Simulation summary

When YKS2 (R-3m) is measured, the band gap is 4.01 eV (doped, band edge in photoluminescence excitation). LDA gives rhombohedral YKS$_2$ [R$\bar{3}$m] a calculated band-gap energy of 2.16 eV.

PBEsol gives the (11-20) surface of Al2AsBi [R3m] (8.6 Å film) an electron affinity (EA) of 3.89 eV.